Simulation summary

| crystal | space group | case | method | remark | result | measured |
|---|---|---|---|---|---|---|
| NaCuZr2F11 | P-1 | neutral Ar interstitial, 30-atom cell | DFT-HSE06 | doubtful | calculated largest gap near E_F 5.017 eV | - |
| ScAsO3 | R3m | neutral Sc vacancy, 35-atom cell | DD-PBE0 | - | calculated largest gap near E_F 4.290 eV; calculated HOMO-LUMO energy gap ΔE_HL 1.132 eV; total spin magnetic moment of the cell 1 μ_B; maximum local spin moment 0.188 μ_B | - |
| Al4In3N7 | Imm2 | P atom occupying a N lattice site (next to 3 Al and 1 In), site fraction 1/14 | GW (G0W0 from r²SCAN) | - | calculated largest gap near E_F 1.788 eV; calculated HOMO-LUMO energy gap ΔE_HL 1.788 eV | - |
| Ag2Se4W | - | Ta atom occupying a W lattice site in a sheet, site fraction 1/4 | N12-SX | - | calculated largest gap near E_F 1.476 eV; maximum local spin moment 0.066 μ_B | - |
| Cd2HgMg3S6 | P3m1 | Ga atom occupying a Hg lattice site, site fraction 1/4 | DFT-HSE06 | - | calculated largest gap near E_F 1.977 eV; calculated HOMO-LUMO energy gap ΔE_HL 0.000 eV | - |
| MgHgZn2S4 | I-42m | - | DD-PBE0 | - | calculated largest gap near E_F 2.877 eV; calculated HOMO-LUMO energy gap ΔE_HL 2.877 eV | - |
| O6PbSc2Zr | Pmn21 | neutral vacancy on the Zr sublattice, supercell of 40 atoms | DFT-HSE06 | - | calculated largest gap near E_F 2.138 eV; calculated HOMO-LUMO energy gap ΔE_HL 2.138 eV | - |
| CoSb2-type IrN2 | - | - | DFT-HSE06 | - | calculated largest gap near E_F 1.180 eV; calculated HOMO-LUMO energy gap ΔE_HL 1.180 eV | - |
| La2MoO6 | P21/c | neutral O vacancy (site 3 of 3), 36-atom cell | DFT-HSE06 | doubtful: a label or description may not fit the structure that was computed | calculated largest gap near E_F 2.221 eV; calculated HOMO-LUMO energy gap ΔE_HL 1.598 eV | undoped La2MoO6 (I-42m): band gap = 3.65 eV (powder, absorption edge from reflection spectrum) |
| CuGaO6Si2 | R3 | neutral vacancy on the O sublattice (next to 1 Ga and 2 Si), supercell of 40 atoms | DFT-PBEsol | - | calculated largest gap near E_F 0.908 eV; calculated HOMO-LUMO energy gap ΔE_HL 0.908 eV | - |
| Br6Cs2U | Fm-3m | Ta atom occupying a U lattice site, site fraction 1/4 | DFT-HSE06 | doubtful | calculated largest gap near E_F 1.484 eV | - |
| ordered In0.875Ga0.125P0.875As0.125 | Pm | S atom occupying a P lattice site (site 5 of 7), site fraction 1/14 | DFT-HSE06 | - | calculated largest gap near E_F 1.141 eV; calculated HOMO-LUMO energy gap ΔE_HL 0.000 eV | - |